Simulation summary

crystal & space group & case & experiment & method & remark & result \\
\hline
AlCuRu & Imma, #74 & -0.5% strain applied along the [001] axis & - & DFT-r2SCAN & - & electronic density of states near the Fermi level (within about 0.2 eV) 0.529 states/eV per atom; spin polarisation near the Fermi level -27.95 %; largest atomic spin magnetic moment 0.993 μB; strain energy E_s 0.262 meV/atom; σ (uniaxial, tension positive) -1.280 GPa \\
C8H26Al2N4 & P-1, #2 & external pressure of 1.5 GPa & - & rVV10 & doubtful & hole effective mass m_h* harmonically averaged over directions 2.931 m_e \\
Pd5Ag2Se & I4mm & - & - & PET-OMat-S (machine-learned potential) & - & atomic volume 17 Å^3/atom \\
FeBi2ScO6 & R-3, #148 & - & - & vdW-DF-C09 & - & largest atomic spin magnetic moment 3.893 μB \\
Ni2Mn3Cr & Amm2, #38 & +2.4% (001) biaxial strain & - & WC & - & atomic volume 11 Å^3/atom \\
AlZn3La & I4mm, #107 & +1.6% strain applied along the [110] axis & - & DFT-PBEsol & - & atomic volume 19 Å^3/atom \\
Y2MnZrS6 & R3 & - & - & PET-OMat-S (machine-learned potential) & - & atomic volume 23 Å^3/atom \\
ScMnGe & Pnma & - & - & DFT-HSE06 & - & electronic density of states near the Fermi level (within about 0.4 eV) 0.515 states/eV per atom; largest atomic spin magnetic moment 3.849 μB \\
C4H5BrN2O & P-1 & at 3 GPa & - & r2SCAN+D3(BJ) & - & theoretical band-gap energy 3.7 eV \\
titanium diselenide (TiSe2) & - & freestanding sheet & - & DFT (LDA) & without LO-TO splitting & highest Γ-point phonon frequency 313 1/cm \\
In6AgZnAu4Y4La2 & Imm2, #44 & - & - & DFT-r2SCAN & - & mass per unit volume 8.900 g/cm3; average nearest-neighbor distance ⟨d_NN⟩ 2.935 Å; lattice parameter along the a axis 8.300 Å; b-axis lattice constant 13.31 Å; unit-cell parameter c 7.711 Å; mean distance between the lanthanum site and the 11 closest atoms 3.299 Å \\
AuHf4C2As & P-6m2, #187 & - & - & PET-OMat-S (machine-learned potential) & - & elastic modulus C44 81.46 GPa; polycrystalline Poisson's ratio ν (Hill average) 0.294; longitudinal sound velocity v_l (polycrystalline) 4.548 km/s; transverse acoustic velocity v_T in polycrystalline form 2.457 km/s; θ_D from the mean sound velocity 322.5 K \\
ordered Cs0.5K2.5As & P3m1, #156 & - & - & DFT-r2SCAN & - & atomic volume 39 Å^3/atom \\
C2H9N4O4P & Cc, #9 & external pressure of 2 GPa & C2H9N4O4P (Cc) at ambient pressure: volume = 9.31 Å³/atom (293 K, diffraction) & HSE06+D3 & - & atomic volume 8 Å^3/atom \\
Eu2Pt6Si & C2/m & - & - & DFT-r2SCAN & - & total magnetic moment per atom 1.5 μB/atom \\
CuZr2As2 & P63/mmc, #194 & - & - & PET-OMat-S (machine-learned potential) & - & Hill shear modulus 51.16 GPa; VRH Young's modulus 134.4 GPa; elastic modulus C11 191.2 GPa; elastic modulus C12 102.1 GPa; elastic modulus C13 91.93 GPa; elastic modulus C33 141.5 GPa \\